We ran HSE12 on Ga3In2Bi5 [#119] ((100) plane strained biaxially by +2.4%, remaining dimensions unchanged) and found that its calculated band-gap energy is 0.00 eV.
We ran MS0 on Ta3W2Ti [#156] and found that its calculated band-gap energy is 0.00 eV.
We ran DFT (r2SCAN) on CaGeN [#129] (+3% axial strain along [001] at fixed cross-section) and found that its calculated band-gap energy is 0.00 eV.
When boron arsenide [#166] is calculated with OFR2, the calculated band-gap energy is 0.36 eV. When BAs (zincblende, F-43m) is measured, the band gap is 1.83 eV (single crystal, UV-Vis transmission).
When LiSrCuClF5 [#1] is calculated with DFT (r2SCAN), the calculated band-gap energy is 1.42 eV.
We ran WC on β-krypton difluoride (P = 1.5 GPa) and found that its calculated band-gap energy is 2.64 eV.
We ran hybrid DFT (HSE06) on Mo3N [#187] and found that its calculated band-gap energy is 0.00 eV.
When Zr2Cu3In2 [#166] is calculated with hybrid DFT (HSE06), the calculated band-gap energy is 0.00 eV.
When calcium peroxide [#15] ((001) plane strained biaxially by -4.5%, remaining dimensions unchanged) is calculated with evGW@r²SCAN, the calculated band-gap energy is 7.56 eV.
We ran evGW@r²SCAN on KLi2LaP2 [#164] and found that its calculated band-gap energy is 2.14 eV.
We ran GW (G0W0@PBEsol) on Hf2ZrS2Se4 [#156] and found that its calculated band-gap energy is 1.21 eV.
When orthorhombic VIr (-1.2% strain applied along the [010] axis) is calculated with SG4, the calculated band-gap energy is 0.00 eV.
When cadmium(II) chloride [#166] is calculated with HISS, the calculated band-gap energy is 5.71 eV. Measurements on CdCl2 (phase not stated) find a band gap of 6.7 eV (35 K, approximate, onset of interband transition above exciton peak, reflectance).
When WPt2Cu [#123] (+1.5% biaxial strain parallel to (100)) is calculated with DFT (r2SCAN), the calculated band-gap energy is 0.00 eV.
We ran M08-HX on BaCu2TiTe3Se [#1] and found that its calculated band-gap energy is 3.92 eV.
We ran r²SCAN+rVV10 on BaFeSO6 [#149] and found that its calculated band-gap energy is 0.98 eV.
When NbW2C [Cmcm] is calculated with HSE12s, the calculated band-gap energy is 0.00 eV.
We ran evGW@r²SCAN on Ba2LaTaO6 [#148] and found that its calculated band-gap energy is 5.87 eV.
When LiAuH2 [#166] is calculated with optB88-vdW, the calculated band-gap energy is 0.67 eV.
When ZnGePAs [#160] is calculated with N12, the calculated band-gap energy is 0.00 eV.
When Ga3AlSeS5 [Cm] is calculated with hybrid DFT (HSE06), the calculated band-gap energy is 1.99 eV.
We ran HSEsol+SOC on CoPdSi4 [#166] and found that its calculated band-gap energy is 0.00 eV.
When Zn4S3Te [#160] is calculated with LDA+U, the calculated band-gap energy is 0.50 eV.
We ran r²SCAN+D3(BJ) on Ti2ZrS4Se2 [#156] ((0001) plane strained biaxially by +1%, remaining dimensions unchanged) and found that its calculated band-gap energy is 0.16 eV.